orthorhombic silicon disulfide, under uniaxial strain of -0.75% in the [010] direction | HSE06+D3(BJ) | calculated band gap 3.87 eV
GeSi5 in P3m1, under an applied pressure of 1 GPa | GFN1-xTB (tight binding) | calculated band gap 0.45 eV
AlHf4Pb in I422 | r2SCAN+rVV10 | calculated band gap 0.00 eV
ordered In1.5Al0.5O3 in R3 | HSE06 | calculated band gap 3.45 eV
KSbSn in P3m1, keeping the RbSnSb lattice | PBEsol | calculated band gap 0.22 eV [experiment: unstrained KSbSn (P63mc): optical gap 0.54 eV (from a Tauc plot for an indirect gap, at an unstated temperature, by diffuse reflectance)]
Br2Cl4Fr2NaSc in I4/mmm | HSE06 | calculated band gap 5.02 eV
GaTiZn2 in P4/mmm | r2SCAN | calculated band gap 0.00 eV
LuO6SbTi in P312 | r2SCAN+D3(BJ) | calculated band gap 3.32 eV
β-MoB in Cmcm, +0.8% biaxial strain in the (001) plane | HSE06 | calculated band gap 0.00 eV [experiment: unstrained MoB (β, Cmcm): band gap 0 eV (metallic, no gap)]
MgPbSn2Te4 in P2/m, +4.5% (001) biaxial strain | SCAN | calculated band gap 0.00 eV
SrLiCu2 in R-3m | r2SCAN | calculated band gap 0.00 eV
LaLuS2 in R-3m | HISS | calculated band gap 0.00 eV
MgBeCd4Se2Te4 in C2 | HSE06 | calculated band gap 1.87 eV
AuBiF6 in Fm-3m | SOGGA (remark: doubtful: a missing or small moment may come from starting with too little spin, or none) | calculated band gap 0.00 eV
CsZnTlF4 in I4mm | HISS+SOC | calculated band gap 5.80 eV
ordered Rh5Zn0.5Cd0.5 in I4/mmm | PBEsol | calculated band gap 0.00 eV
β-molybdenum disilicide | HISS | calculated band gap 0.68 eV
BaSbO3 in R-3, -2.25% biaxial strain in the (11-20) plane | GW (G0W0@r2SCAN) | calculated band gap 1.73 eV [experiment: unstrained BaSbO3 (breathing-distorted cubic perovskite, Fm-3m): smallest direct gap 2.54 eV (powder, 300 K, diffuse reflectance spectroscopy)]
MgS2Se2Zn3 in Amm2 | evGW0@PBEsol | calculated band gap 3.10 eV
C11b Cr2Al in I4/mmm, -1% uniaxial strain along [100] | HSE06 | calculated band gap 0.00 eV
Ga2NAs in R3m | PBEsol | calculated band gap 0.00 eV
L12 Ir3Ta, under an applied pressure of 6 GPa | HISS | calculated band gap 0.00 eV
BaGe2PdRh in I-4m2 | HSE06 | calculated band gap 0.00 eV
WNi in Pmma | vdW-DF2 | calculated band gap 0.00 eV